First-principles data

With r2SCAN+D4, we obtain for wurtzite CdTe(10-10) surface (No. 186) (t_film = 15.9 Å) a calculated VBM–CBM gap of 1.55 eV. When CdTe (P63mc) is measured, the band gap is 1.47 eV (film, UV-Vis absorption).

Calculations on a freestanding sheet of Hf2Sn2Se3S5 (No. 8) (1 layer thick) with PBE+D3(BJ) (remark: doubtful) yield an ionization energy of 6.23 eV.

With GGA-PBE, we obtain for the neutral Ga self-interstitial (Ga_i) in LiGaAsI (No. 160) (28-atom simulation cell) a largest host-atom relaxation distance of 0.402 Å.

With PET-OMAD-S (machine-learned potential), we obtain for wurtzite MgTe(10-10) surface (t_film = 4.0 Å) a surface energy of 0.29 J m⁻².